DFT results

DFT (PBEsol) predicts that Sn5Si7 [Cm] (at 3 GPa) has a lattice parameter a of 11.43 Å, a b of 4.027 Å, a lattice constant c of 13.50 Å, a density ρ of 4.245 g/cc, a mean nearest-neighbor separation of 2.422 Å and a minimum distance from Si to its nearest neighbors of 2.311 Å. optB88-vdW gives zinc zirconate (ZnZrO3) [Pnma] an average volume per atom of 11.7 A^3/atom. PET-OMat-S (machine-learned potential) gives CaAuCd3 [I4mm] a min. optical phonon freq. at Γ (imag. as negative) of 52.19 cm⁻¹. rVV10 gives Bi3InS6 [R3m] (+3% biaxial strain in the (0001) plane) an E(ε) − E(0) of 13.54 meV atom⁻¹ and a half-trace of the in-plane stress tensor (compression negative) of 2.716 GPa. PET-OMat-S (machine-learned potential) predicts that ZnGa2GeN4 [I-42m] has an average volume per atom of 11.7 A^3/atom. r2SCAN meta-GGA predicts that GaPV2O8 [C2/m] has an average volume per atom of 10.9 A^3/atom. r2SCAN+D3(BJ) gives Ag2ZrCl6 [R-3] (+2% biaxial strain in the (0001) plane) a theoretical direct gap Eg,dir of 3.116 eV. DFT (PBEsol) predicts that Mg3ZnSe4 [I-42m] has a direction-averaged hole mass mh (harmonic mean) of 0.420 m_e, a G_Hill of 17.28 GPa, an aggregate Young's modulus Y (VRH) of 46.61 GPa, an elastic constant C11 of 64.82 GPa and an elastic constant C12 of 44.43 GPa. SG4 gives Mg2ZrN2 [P-3m1] (remark: without LO-TO splitting) a top zone-centre optical mode of 483 cm⁻¹. r2SCAN meta-GGA gives Ba3Ti2S6 [I4/mmm] (-1% biaxial strain in the (001) plane) (remark: doubtful) an average volume per atom of 25.5 A^3/atom. WC predicts that Ag2Ga2SeSTe2 [C2] has a direction-averaged hole mass mh (harmonic mean) of 0.182 m_e. r2SCAN meta-GGA predicts that WCoPt [Imm2] has a lattice parameter a of 2.702 Å, a b of 3.702 Å, a lattice constant c of 8.181 Å, a density ρ of 17.77 g/cc and a mean nearest-neighbor separation of 2.610 Å. r2SCAN meta-GGA gives Ir2Cu3Al3 [P-62m] an average volume per atom of 13.8 A^3/atom. HSE06 hybrid DFT gives La6InSn3 [Pmm2] (remark: doubtful: it relaxed to a cell whose proportions differ from the given one's by over 8%) an average volume per atom of 33.4 A^3/atom. PET-OMat-S (machine-learned potential) gives LaCuGe [P-6m2] a ΔEf of -0.65 eV atom⁻¹. r2SCAN meta-GGA gives SnPbSi [P-3m1] a density ρ of 6.178 g/cc, a mean nearest-neighbor separation of 2.704 Å, a lattice parameter a of 4.431 Å, a lattice constant c of 11.19 Å and a ⟨d⟩ from the Pb site to its 4 NNs of 2.798 Å. B3LYP gives Sr2Sc3InO8 [Cm] a min. optical phonon freq. at Γ (imag. as negative) of 78.15 cm⁻¹. HSE06 hybrid DFT predicts that SrCuAgGeS3Se [P1] (at 2 GPa) (remark: doubtful: this method may have relaxed the cell to another structure than the given one) has a theoretical direct gap Eg,dir of 2.010 eV. MS2 gives AuIn2 [Fm-3m] a theoretical band gap of 0.00 eV. As measured, it has a band gap of 0 eV (a metal, no gap). HSE06+D3 predicts that oxygen difluoride (OF2) [I41/amd] (at 0.5 GPa) (remark: without LO-TO splitting) has a top zone-centre optical mode of 1062 cm⁻¹. HSE06 hybrid DFT gives NiPtF6 [R-3] (+0.75% biaxial strain in the (10-10) plane) a min. optical phonon freq. at Γ (imag. as negative) of 130.7 cm⁻¹. Stillinger-Weber (force field) gives CdZn4Se4Te [R3m] (+1.6% biaxial strain in the (11-20) plane) an E(ε) − E(0) of 4.455 meV atom⁻¹ and a half-trace of the in-plane stress tensor (compression negative) of 1.789 GPa. BLYP gives Sr3SeTe2 [Immm] (remark: doubtful) an electron effective mass of 0.39 m_e. r2SCAN meta-GGA gives CsKPdO2 [C2/m] a theoretical band gap of 1.49 eV. r2SCAN meta-GGA predicts that RbKPtC2 [P3m1] has a ΔEf of -0.21 eV atom⁻¹. DFT (PBEsol) predicts that SrAuGa3 [I4mm] has an average volume per atom of 20.7 A^3/atom. SevenNet-l3i5 (machine-learned potential) gives YCo2P2 [I4/mmm] (-1.6% biaxial strain in the (100) plane) (remark: without LO-TO splitting) a top zone-centre optical mode of 395 cm⁻¹. r2SCAN meta-GGA predicts that cubic aluminum phosphide (-2.4% biaxial strain in the (111) plane) has a lattice parameter a of 5.409 Å, a density ρ of 2.435 g/cc, a mean nearest-neighbor separation of 2.335 Å, a minimum distance from P to its nearest neighbors of 2.335 Å, a longest P–neighbour distance in the first coordination sphere of 2.364 Å and an ε⊥ (normal to the (111) plane) of 1.268 %. When unstrained AlP (F-43m) is measured, a = 5.467 Å. When unstrained AlP (cubic, F-43m) is measured, the density is 2.4 g/cm³ (300 K). r2SCAN meta-GGA predicts that CaAl2SnO6 [R3] has a compression modulus of 176 GPa. r2SCAN+rVV10 predicts that Sc3In2N5 [R-3m] has an average volume per atom of 11.8 A^3/atom. HSE06 hybrid DFT predicts that AgPb2Br5 [C2/c] has a theoretical band gap of 3.03 eV. HSE06 hybrid DFT predicts that ScSbFe2O6 [R3] (on the lattice of ScSbNi2O6) has a theoretical band gap of 0.00 eV.